DFT-PBEsol run on alpha-Sr2VO4 (I4/mmm) finished: V/N = 12.8 Å³/atom; vs observed: volume 13.22 Å³/atom (diffraction)
DFT-r2SCAN run on V₆C₃O (R3) finished: V/N = 10.1 Å³/atom